Calculated properties

cubic LuH2 by r2SCAN+SOC => DOS within ~0.2 eV of EF 0.179 states/eV per atom, mean Fermi velocity ⟨vF⟩ 7.722 10⁵ m/s, Drude plasma energy ħω_p averaged over directions 5.312 eV, orientationally averaged ρλ figure of merit 13.73 10⁻¹⁶ Ω m²
zincblende ZnS [F-43m], -1% uniaxial deformation along [110] by r2SCAN => volume per atom 19.5 A^3/atom [lab value: unstrained ZnS (F-43m): volume = 19.84 Å³/atom (diffraction)]
zincblende CdS [F-43m] by PBE0 => calculated minimum direct energy gap 2.897 eV [lab value: band gap = 2.42 eV (sphalerite, 298 K)]
OsSe2 [Pa-3] by PET-OMAD-S (machine-learned potential) => volume per atom 17.4 A^3/atom [lab value: volume = 17.52 Å³/atom (diffraction)]
GaBAsSb [R3m], +0.8% (0001) biaxial strain by MACE-MPA-0 (machine-learned potential) => E_strain 1.235 meV atom⁻¹, avg. in-plane stress (+ = tension) 1.163 GPa
ZrTi3N4 [Pm-3m] by PBE => DOS within ~0.2 eV of EF 0.417 states/eV per atom
ScPd2Al [Fm-3m], lattice parameters set to ScAg2Al values by PBEsol => average distance from each atom to its closest neighbor 2.819 angstrom, mean distance d_avg of the 8 nearest atoms from the Pd site 2.819 angstrom
scheelite-type BaMoO4, pressurized to 3 GPa by PBEsol => bulk modulus K 78 GPa [lab value: BaMoO4 (scheelite, I41/a): bulk modulus = 56 GPa (high-pressure synchrotron powder X-ray diffraction)]
antifluorite Li2Se [Fm-3m] by r2SCAN => average electron effective mass 0.38 m_e
CuNiAl3 [P3m1] by PBEsol => elastic stiffness c33 294.2 GPa, elastic stiffness c44 87.03 GPa, Drude plasma energy ħω_p averaged over directions 5.664 eV, basal-plane Drude plasma energy ħω_p 5.971 eV, Drude plasma energy ħω_p along the c axis 4.995 eV, orientationally averaged ρλ figure of merit 14.42 10⁻¹⁶ Ω m²
CaTiO3 [R-3] by PBEsol => isotropic shear modulus μ (Hill approximation) 63.11 GPa, modulus of elasticity (Hill average) 165.7 GPa, elastic stiffness c11 273.1 GPa, elastic stiffness c12 133.7 GPa, elastic stiffness c13 83.88 GPa [lab value: CaTiO3 (perovskite, Pnma): shear modulus = 104 GPa (isotropic aggregate value)]
SiSn [P-6m2], +2.25% (0001) biaxial strain by HSE06 (remark: doubtful: the step to a band edge, which was taken from another method's bands, may not hold here) => calculated minimum direct energy gap 0.379 eV